{"formula": "Zr2S", "sg": "P63/mmc", "xc": "GFN1-xTB (tight binding)", "calculated VBM–CBM gap [eV]": 0.00}
{"formula": "tetragonal Ag1 Cu2 Ir1", "sg": "P4/mmm", "xc": "optB88-vdW", "remark": "doubtful: it includes the strain energy of another functional's geometry", "ΔE_f [eV/atom]": 0.17}
{"formula": "monoclinic H4 Hf2 S1 Se3", "sg": "Cm", "xc": "r2SCAN+D3(BJ)-ATM", "direction-averaged hole mass m_h (harmonic mean) [m0]": 0.310}
{"formula": "rhombohedral CNH6F", "sg": "R3m", "case": "under biaxial strain of +1.5% in the (0001) plane", "xc": "rVV10", "atomic volume [A^3/atom]": 8.4}
{"formula": "rhombohedral ordered SnS0.25Se0.75", "sg": "R-3m", "case": "constrained to the Pb4SSe3 lattice", "observed": "unstrained SnS0.25Se0.75 (alloy, Pnma): band gap = 0.99 eV (77 K)", "xc": "PBEsol", "calculated VBM–CBM gap [eV]": 0.00}
{"formula": "orthorhombic Al2 B1 N3", "sg": "Cmc21", "xc": "r²SCAN", "atomic volume [A^3/atom]": 8.7}
{"formula": "orthorhombic ordered Cd0.5Zn0.5Se", "sg": "Pmc21", "xc": "LDA", "atomic volume [A^3/atom]": 24.1}
{"formula": "orthorhombic Ag1 Ca2 Rh2", "sg": "Immm", "xc": "r²SCAN", "atomic volume [A^3/atom]": 21.0}
{"formula": "cubic Cs1 H6 Ru1 Y1", "sg": "F-43m", "xc": "HSE06", "remark": "doubtful", "electron effective mass [m0]": 1.82}
{"formula": "Mg5S4Te", "sg": "I-4m2", "case": "+1.5% biaxial strain in the (001) plane", "xc": "PBEsol", "remark": "without LO-TO splitting", "highest-frequency Γ mode without LO–TO splitting [cm⁻¹]": 368}
{"formula": "tetragonal Ag1 Cd2 Ga1 Te4", "sg": "I-42m", "xc": "PET-OMAD-S (machine-learned potential)", "atomic volume [A^3/atom]": 32.1}
{"formula": "orthorhombic Mg2 O4 Sn1", "sg": "Cmc21", "xc": "DD-PBE0+SOC", "calculated VBM–CBM gap [eV]": 5.37}
{"formula": "tetragonal Ge1 Mn2 Pt1", "sg": "P4/mmm", "xc": "r²SCAN", "lowest zone-centre optic mode frequency (negative when imaginary) [cm⁻¹]": 100.0}
{"formula": "CaMn2Bi2", "sg": "P-3m1", "xc": "HSE06", "remark": "not the ground state", "lowest zone-centre optic mode frequency (negative when imaginary) [cm⁻¹]": 51.45}
{"formula": "triclinic O9 Y1 Zr4", "sg": "P1", "case": "at p = 10 GPa", "xc": "PBEsol", "lowest zone-centre optic mode frequency (negative when imaginary) [cm⁻¹]": 118.5}
{"formula": "orthorhombic Mg3 S1 Te2", "sg": "Imm2", "xc": "PBEsol", "calculated minimum direct band gap [eV]": 2.011}